{"formula": "LaMnSi2", "sg": "Cmcm", "case": "under biaxial strain of -2% in the (100) plane", "lab value": "LaMnSi2 (Cmcm): net moment 0.45 μB/atom (extrapolated to infinite field, at 4.2 K, by magnetic measurements, on a polycrystal)", "xc": "SCAN", "net magnetization [Bohr magnetons per atom]": 0.49}
{"formula": "WVS4", "sg": "P-6m2", "case": "(0001)-plane biaxial strain: -3%, cell clamped out of plane", "xc": "PBE+D3(BJ)", "net magnetization [Bohr magnetons per atom]": 0.09}
{"formula": "Rb3Co2Nb3O12", "sg": "P-62m", "xc": "r²SCAN", "net magnetization [Bohr magnetons per atom]": 0.00}
{"formula": "Mn2Au", "sg": "Cmcm", "xc": "LDA", "net magnetization [Bohr magnetons per atom]": 0.00}
{"formula": "LiLa2RuO6", "sg": "P21/c", "case": "uniaxially strained by -0.75% along [010]", "xc": "GGA-PBE", "remark": "not the ground state", "net magnetization [Bohr magnetons per atom]": 0.30}
{"formula": "MnSnSe3", "sg": "R3", "case": "uniaxially strained by -2% along [0001]", "xc": "GGA-PBE", "net magnetization [Bohr magnetons per atom]": 0.69}
{"formula": "Co3Pt2Cu3", "sg": "P4mm", "case": "(001)-plane biaxial strain: -3%, cell clamped out of plane", "xc": "LDA", "net magnetization [Bohr magnetons per atom]": 0.64}
{"formula": "MnVAs2Br2", "sg": "Pm", "case": "under 0.5 GPa", "xc": "GGA-PBE", "net magnetization [Bohr magnetons per atom]": 0.66}
{"formula": "FeNi2", "sg": "I4/mmm", "lab value": "FeNi2 (alloy, Fm-3m): saturation moment per atom 1.444 μB (2 K, SQUID)", "xc": "AM05", "net magnetization [Bohr magnetons per atom]": 1.25}
{"formula": "antiperovskite Gd3AlC", "case": "(001)-plane biaxial strain: +1%, cell clamped out of plane", "xc": "LDA", "net magnetization [Bohr magnetons per atom]": 4.25}
{"formula": "HFeSe2", "sg": "Cmcm", "xc": "AM05", "net magnetization [Bohr magnetons per atom]": 0.16}
{"formula": "Fe9PtPdNi", "sg": "Amm2", "xc": "GGA-PBEsol", "net magnetization [Bohr magnetons per atom]": 2.03}
{"formula": "Zn4V2O9", "sg": "P-3c1", "xc": "PBE+U", "net magnetization [Bohr magnetons per atom]": 0.00}
{"formula": "Fe7Ge4", "sg": "P-6m2", "xc": "AM05", "net magnetization [Bohr magnetons per atom]": 1.17}
{"formula": "FeP2F12", "sg": "I-42d", "xc": "PBE+U", "net magnetization [Bohr magnetons per atom]": 0.27}
{"formula": "sarcopside-type Ni3P2O8", "sg": "P21/c", "case": "at 9 GPa", "xc": "r²SCAN", "net magnetization [Bohr magnetons per atom]": 0.46}
{"formula": "In3V3As8", "sg": "Pm", "xc": "LDA", "net magnetization [Bohr magnetons per atom]": 0.00}
{"formula": "Mn2PCl", "sg": "P4mm", "xc": "vdW-DF-cx", "net magnetization [Bohr magnetons per atom]": 0.00}
{"formula": "VSnHfSe6", "sg": "P3m1", "xc": "r²SCAN", "net magnetization [Bohr magnetons per atom]": 0.12}
{"formula": "Fe3PtNi8", "sg": "Pmmm", "case": "under biaxial strain of +3% in the (001) plane", "xc": "GGA-PBE", "net magnetization [Bohr magnetons per atom]": 1.17}
{"formula": "MoCo2", "sg": "Fd-3m", "case": "+1.2% biaxial strain in the (001) plane", "xc": "rev-vdW-DF2", "net magnetization [Bohr magnetons per atom]": 0.40}
{"formula": "CoCu2", "sg": "I4/mmm", "xc": "GGA-PBE", "net magnetization [Bohr magnetons per atom]": 0.53}
{"formula": "Li2Fe3NbO8", "sg": "R-3m", "xc": "revPBE", "remark": "not the ground state", "net magnetization [Bohr magnetons per atom]": 1.03}
{"formula": "nickel chromate", "sg": "Cmcm", "case": "under biaxial strain of +1.6% in the (001) plane", "xc": "PBEsol+U", "net magnetization [Bohr magnetons per atom]": 0.33}